Simulation summary

## Co3PtNi2 (P3m1)
r2SCAN results
DOS within ~0.2 eV of EF: 0.893 states/eV per atom
spin polarisation of the electronic states near the Fermi level: -68.91 %
maximum atom-resolved spin moment: 1.959 Bohr magnetons

## CoNi (Pmma), at 20 GPa
r2SCAN results
DOS within ~0.2 eV of EF: 0.650 states/eV per atom
average Fermi velocity: 3.836 10⁵ m/s
spin polarisation of the electronic states near the Fermi level: -61.56 %
maximum atom-resolved spin moment: 1.958 Bohr magnetons
μ_orb of the most magnetic element: 0.069 Bohr magnetons
lab value: CoNi (alloy, Fm-3m) at ambient pressure: ordered moment 1.8 μB (for Co, neutron diffuse scattering)

## 1T-TiSe2 (P-3m1)
LDA results
DOS within ~0.2 eV of EF: 0.340 states/eV per atom
average Fermi velocity: 3.628 10⁵ m/s
modulus of rigidity (Hill average): 32.65 GPa
modulus of elasticity (Hill average): 80.53 GPa
elastic tensor component C11: 127.4 GPa
elastic tensor component C12: 28.49 GPa
lab value: C11 120 GPa (trigonal, single crystal, inelastic neutron scattering), C12 42 GPa (trigonal, single crystal, inelastic neutron scattering)

## ScP (P-6m2), +1.5% uniaxial strain along [11-20]
rSCAN results
DOS within ~0.2 eV of EF: 0.114 states/eV per atom

## YGaSnSi (P4/mmm)
r2SCAN+SOC results
DOS within ~0.2 eV of EF: 0.371 states/eV per atom

## Mg5Zr4 (I4/mmm), -2% biaxial strain in the (110) plane
WC results
DOS within ~0.2 eV of EF: 0.739 states/eV per atom

## Ba4Pt (Pm-3m), -0.75% biaxial strain in the (001) plane
r2SCAN+rVV10 results
DOS within ~0.2 eV of EF: 0.731 states/eV per atom
energy difference ΔE with respect to the unstrained lattice: 0.674 meV atom⁻¹
mean biaxial stress (tension positive): -0.299 GPa

## TiCo4Pt (F-43m), -1.5% biaxial strain in the (111) plane, other dimensions held
HSE06 results
DOS within ~0.2 eV of EF: 0.387 states/eV per atom
spin polarisation of the electronic states near the Fermi level: 15.34 %
maximum atom-resolved spin moment: 2.055 Bohr magnetons

## Y2TiAg6 (P6/mmm)
mBEEF results
DOS within ~0.2 eV of EF: 0.838 states/eV per atom

## Hf3V2In3 (Immm)
r2SCAN results
DOS within ~0.2 eV of EF: 0.901 states/eV per atom
modulus of rigidity (Hill average): 35.63 GPa
modulus of elasticity (Hill average): 97.28 GPa
Voigt-Reuss-Hill Poisson ratio ν_VRH: 0.365
longitudinal wave velocity of the polycrystalline aggregate: 3.997 km/s
vt (polycrystal): 1.842 km/s

## VTaSi (I4/mmm), on the lattice of ZrTaSi
GAM results
DOS within ~0.2 eV of EF: 1.064 states/eV per atom

## theta-Al2Cu, +1.2% biaxial strain in the (100) plane
PBEsol results
DOS within ~0.2 eV of EF: 0.348 states/eV per atom
energy difference ΔE with respect to the unstrained lattice: 2.638 meV atom⁻¹
mean biaxial stress (tension positive): 2.330 GPa